polonium dioxide (Fm-3m), +3% isotropic strain within the (001) plane
functional: PET-MAD-S 1.6+D3(BJ) (machine-learned potential)
volume: 14.0 Å³/atom
measured: unstrained PoO2 (Fm-3m): volume = 15.33 Å³/atom (diffraction)